Calculated properties

HSE06 run on SrCaRh4Sn4 (Cmmm), +3% uniaxial strain along [001] (remark: without LO-TO splitting) finished: highest phonon wavenumber at q = 0 (without LO–TO splitting) = 228 cm-1
WC run on half-Heusler IrTiSb (F-43m, no. 216) (remark: without LO-TO splitting) finished: highest phonon wavenumber at q = 0 (without LO–TO splitting) = 226 cm-1
r2SCAN run on Ag2CuSr3As3 (R32, no. 155) (remark: without LO-TO splitting) finished: highest phonon wavenumber at q = 0 (without LO–TO splitting) = 217 cm-1
HSE06 run on LaGe5 (Immm, no. 71) (remark: without LO-TO splitting) finished: highest phonon wavenumber at q = 0 (without LO–TO splitting) = 220 cm-1
r2SCAN run on Pb6S5 (C2/m), +2% biaxial strain in the (001) plane (remark: without LO-TO splitting) finished: highest phonon wavenumber at q = 0 (without LO–TO splitting) = 223 cm-1
PET-MAD-S 1.6 (machine-learned potential) run on V3TiC2N2 (I4/mmm, no. 139) (remark: without LO-TO splitting) finished: highest phonon wavenumber at q = 0 (without LO–TO splitting) = 591 cm-1
PBEsol run on wurtzite cadmium monoxide (P6_3mc, no. 186), +1.5% biaxial strain in the (10-10) plane (remark: without LO-TO splitting) finished: highest phonon wavenumber at q = 0 (without LO–TO splitting) = 439 cm-1; vs experiment: unstrained CdO (rocksalt, Fm-3m): highest zone-centre phonon = 262 cm⁻¹ (infrared measurements)
PBEsol run on Sc6SiGeC2 (Fm-3m, no. 225) (remark: without LO-TO splitting) finished: highest phonon wavenumber at q = 0 (without LO–TO splitting) = 581 cm-1
PET-MAD-S 1.6 (machine-learned potential) run on rhombohedral barium bismuth oxide (R-3, no. 148), +1.5% biaxial strain in the (11-20) plane (remark: doubtful: the cells may differ in a second way, such as a distortion that only some of them made, so their differences needn't come from the stated change; without LO-TO splitting) finished: highest phonon wavenumber at q = 0 (without LO–TO splitting) = 527 cm-1; vs experiment: unstrained BaBiO3 (monoclinic distorted perovskite, C2/m): highest zone-centre phonon = 570 cm⁻¹ (Raman scattering)
r2SCAN run on ZnBaF5 (C2/c, no. 15) (remark: without LO-TO splitting) finished: highest phonon wavenumber at q = 0 (without LO–TO splitting) = 560 cm-1
PBEsol run on YAgAl (P-62m) (remark: without LO-TO splitting) finished: highest phonon wavenumber at q = 0 (without LO–TO splitting) = 260 cm-1
rigid-ion Morse (force field) run on magnesium metagermanate (R32, no. 155) (remark: without LO-TO splitting) finished: highest phonon wavenumber at q = 0 (without LO–TO splitting) = 847 cm-1; vs experiment: MgGeO3 (R-3): highest zone-centre phonon = 719 cm⁻¹ (powder, 293 K, Raman spectroscopy)
PET-OMAD-S (machine-learned potential) run on PtLaP (P-6m2, no. 187) (remark: without LO-TO splitting) finished: highest phonon wavenumber at q = 0 (without LO–TO splitting) = 278 cm-1
PBEsol run on NbSrNO2 (I4cm, no. 108), -0.5% uniaxial strain along [110] (remark: without LO-TO splitting) finished: highest phonon wavenumber at q = 0 (without LO–TO splitting) = 903 cm-1
r2SCAN run on ordered Hf0.2Zr0.8 (Immm, no. 71), -2% biaxial strain in the (010) plane (remark: without LO-TO splitting) finished: highest phonon wavenumber at q = 0 (without LO–TO splitting) = 174 cm-1
PBEsol run on Cs3FrBr4 (Cmmm, no. 65), -0.75% biaxial strain in the (010) plane (remark: without LO-TO splitting) finished: highest phonon wavenumber at q = 0 (without LO–TO splitting) = 86 cm-1
r2SCAN run on Cu4Pd (I4/m, no. 87), +1.5% uniaxial strain along [001] (remark: without LO-TO splitting) finished: highest phonon wavenumber at q = 0 (without LO–TO splitting) = 226 cm-1
r2SCAN run on ZnHg3SnTe5 (R3m, no. 160) (remark: without LO-TO splitting) finished: highest phonon wavenumber at q = 0 (without LO–TO splitting) = 167 cm-1
LDA run on zinc monoselenide (remark: without LO-TO splitting) finished: highest phonon wavenumber at q = 0 (without LO–TO splitting) = 220 cm-1; vs experiment: highest zone-centre phonon = 207 cm⁻¹ (zincblende, Raman scattering)
r2SCAN run on Pb3Ge5 (Amm2, no. 38) (remark: without LO-TO splitting) finished: highest phonon wavenumber at q = 0 (without LO–TO splitting) = 229 cm-1
r2SCAN run on PtLiCsF6 (P312, no. 149) (remark: without LO-TO splitting) finished: highest phonon wavenumber at q = 0 (without LO–TO splitting) = 589 cm-1
HISS run on Zr2Ti3Ir (R-3m) (remark: without LO-TO splitting) finished: highest phonon wavenumber at q = 0 (without LO–TO splitting) = 348 cm-1
r2SCAN run on NiLa2C2 (I4/mmm, no. 139) (remark: without LO-TO splitting) finished: highest phonon wavenumber at q = 0 (without LO–TO splitting) = 665 cm-1
PBEsol+D3(BJ) run on ordered Mg0.75Hg0.25Se (P-43m, no. 215) (remark: without LO-TO splitting) finished: highest phonon wavenumber at q = 0 (without LO–TO splitting) = 318 cm-1
PBEsol run on CuAg3Si2Se6 (P1), at 1 GPa (remark: without LO-TO splitting) finished: highest phonon wavenumber at q = 0 (without LO–TO splitting) = 448 cm-1
HSE06 run on Pt3Cd (Pm-3m), +1.6% biaxial strain in the (001) plane (remark: without LO-TO splitting) finished: highest phonon wavenumber at q = 0 (without LO–TO splitting) = 191 cm-1
HSE06 run on γ-iron disilicide, +0.5% biaxial strain in the (111) plane (remark: without LO-TO splitting) finished: highest phonon wavenumber at q = 0 (without LO–TO splitting) = 329 cm-1
BEEF-vdW run on Zn2Pt2YSr (P-3m1, no. 164) (remark: without LO-TO splitting) finished: highest phonon wavenumber at q = 0 (without LO–TO splitting) = 181 cm-1
HSE06 run on MnP-type WP (Pnma), -2% biaxial strain in the (010) plane (remark: without LO-TO splitting) finished: highest phonon wavenumber at q = 0 (without LO–TO splitting) = 461 cm-1
PBEsol run on LaBaS2F (P4/nmm, no. 129), -1% biaxial strain in the (100) plane (remark: without LO-TO splitting) finished: highest phonon wavenumber at q = 0 (without LO–TO splitting) = 370 cm-1
PBEsol run on Al2CuPt (Cmme, no. 67) (remark: without LO-TO splitting) finished: highest phonon wavenumber at q = 0 (without LO–TO splitting) = 407 cm-1
r2SCAN run on Hg2Cd5S6Se (Imm2, no. 44), -2% uniaxial strain along [100] (remark: without LO-TO splitting) finished: highest phonon wavenumber at q = 0 (without LO–TO splitting) = 292 cm-1